First-principles data

Formula, Symmetry, Theory, Result, experiment
rhombohedral calcium subnitride (Ca2N), "R-3m, #166", AM05, unit-cell edge length a 3.563 Å; c-axis lattice parameter 19.123 Å, "a = 3.627, c = 18.972 Å (298 K, diffraction)"
pyrite-type MnSe2, Pa-3, r2SCAN+rVV10, unit-cell edge length a 6.367 Å, a = 6.43 Å (cubic)
geikielite (magnesium titanium trioxide), "R-3, #148", vdW-DF-cx, unit-cell edge length a 5.063 Å; c-axis lattice parameter 13.893 Å, "a = 5.054, c = 13.905 Å (geikielite, powder, 298 K, after cooling from 890 C, X-ray diffraction)"
AlVTe2O8, P21/c, r2SCAN, unit-cell edge length a 8.009 Å; unit-cell parameter b 4.825 Å; c-axis lattice parameter 17.666 Å; β 112.89 °, "a = 7.935 Å (298 K, X-ray diffraction, on the paper's own axes)"
orthorhombic zinc monoarsenide (ZnAs), "Pbca, #61", rVV10, unit-cell edge length a 5.856 Å; unit-cell parameter b 7.341 Å; c-axis lattice parameter 7.680 Å, "a = 5.677, b = 7.28, c = 7.559 Å (X-ray diffraction, on the paper's own axes)"
cubic YGG (Y3Ga5O12), "Ia-3d, #230", vdW-DF-cx, unit-cell edge length a 12.292 Å, a = 12.273 Å
sperrylite (platinum diarsenide), -, rVV10, unit-cell edge length a 6.139 Å, "a = 5.94 Å (sperrylite, pyrite type, X-ray diffraction)"
rhombohedral thallium bismuth ditelluride (TlBiTe2), "R-3m, #166", revPBE+D3, unit-cell edge length a 4.483 Å; c-axis lattice parameter 23.278 Å, "a = 4.509, c = 23.13 Å (F5_1)"